At the DFT (PBEsol) level, Sn₂Cu₅Ag in Pm shows a density of states within about 0.2 eV of the Fermi level of 0.265 states/eV per atom.
According to DFT (PBE), α-GeTe in R3m has a shear modulus (Hill average) of 24.42 GPa, a Young's modulus (Hill average) of 58.74 GPa, an elastic constant C11 of 88.43 GPa, an elastic constant C12 of 17.53 GPa and an elastic constant C13 of 17.99 GPa. Measurements on it find a shear modulus of 20 GPa (resonant ultrasound spectroscopy at room temperature) and a Young's modulus of 50.9 GPa (resonant ultrasound spectroscopy at room temperature).
At the GFN1-xTB (tight binding) level, a sheet of BN (+0.8% biaxial strain in its plane) shows a lowest optical phonon at the zone centre (negative if imaginary) of 702.2 cm⁻¹.
At the DFT (PBEsol) level, elemental tantalum (Ta) in Im3̄m shows a volume of 17.7 Å³/atom. In experiments on it, the volume is 18.06 Å³/atom (diffraction).
At the PET-OMat-S (machine-learned potential) level, NbAlMn₂S₆ in R3 shows a lowest optical phonon at the zone centre (negative if imaginary) of 50.23 cm⁻¹.
According to optB86b-vdW, ZrHf₃S₆Se₂ in Pm (under biaxial strain of +3% in the (001) plane) has a hole mass (harmonic mean over directions) of 0.621 m_e.
According to DFT (LDA), ScHO₂ in R3̄m has a calculated band gap of 3.90 eV.
At the PET-OMat-S (machine-learned potential) level, InY₂N₃ in I4/mmm shows a bulk modulus of 147 GPa.
According to DFT (PBE), L12 Ni₃Pt (at p = 6 GPa) has a net moment of 0.59 μB/atom. Experiment gives Ni3Pt (Cu3Au type (L1_2), ordered, Pm-3m) at ambient pressure a saturation moment per atom of 0.38 μB (annealed, ordered; extrapolated to 0 K).
According to optB88-vdW, RhRu in R3̄m has a volume of 14.0 Å³/atom.
At the DFT (PBEsol) level, TiZr₂HfO₈ in P4̄2m (at p = 5 GPa) shows a volume of 10.5 Å³/atom.
At the PET-OMAD-S (machine-learned potential) level, ZnMg₅O₆ in P31m (at p = 20 GPa) shows a volume of 9.9 Å³/atom.
According to WC, Sn in Cmmm has a density of states within about 0.2 eV of the Fermi level of 0.547 states/eV per atom and a mean Fermi velocity of 13.59 10⁵ m/s.
At the PET-OMAD-S (machine-learned potential) level, HgCd₂S₂Se in P3m1 (under biaxial strain of +1.6% in the (0001) plane) shows an energy relative to the unstrained cell of 3.620 meV/atom and a mean in-plane stress, positive in tension of 1.414 GPa.
At the DFT (PBEsol) level, GaAl2N3 in Cmc21 (-0.8% biaxial strain in the (001) plane) shows an energy relative to the unstrained cell of 1.953 meV/atom and a mean in-plane stress, positive in tension of -3.672 GPa.
According to DFT (PBEsol), WCdMg₂Te₆ in Fm3̄m has an energy of formation of 0.40 eV/atom.
At the DFT (PBEsol) level, hexagonal zinc telluride in P6₃mc (remark: doubtful) shows a mean electronic relative permittivity of 8.794 and a long-wavelength refractive index (mean over directions) of 2.965. Measurements on ZnTe (F-43m) find an electronic permittivity of 7.4. Measurements on ZnTe (cubic, F-43m) find a refractive index of 2.99 (at 633 nm).
At the MEAM (force field) level, NiFeMn₂ in P4mm (+3% uniaxial strain parallel to [100]) shows a volume of 12.1 Å³/atom.
According to WC, Mg5ZnS6 in C2/m (+2% uniaxial strain along [100]) has a calculated smallest direct gap of 2.041 eV.
At the DFT (PBEsol) level, HfSnO4 in I41/amd shows a lowest optical phonon at the zone centre (negative if imaginary) of 54.10 cm⁻¹, a mean electronic relative permittivity of 4.937, a long-wavelength refractive index (mean over directions) of 2.222 and a birefringence (extraordinary less ordinary index) of 0.243.
At the DFT (PBE) level, Zn₂CdO₃ in P3m1 shows an energy of formation of -1.25 eV/atom.
According to DFT (PBE), ZnCd₂S₃ in C2 has a calculated band gap of 1.37 eV.
According to DFT (LDA), a sheet of Ge2PBr (-1% biaxial strain in its plane) has an ionization energy of 5.61 eV.
At the SevenNet-l3i5 (machine-learned potential) level, CoIr in R3̄m (under biaxial strain of -1.6% in the (112̄0) plane) shows an energy relative to the unstrained cell of 11.73 meV/atom and a mean in-plane stress, positive in tension of -9.343 GPa.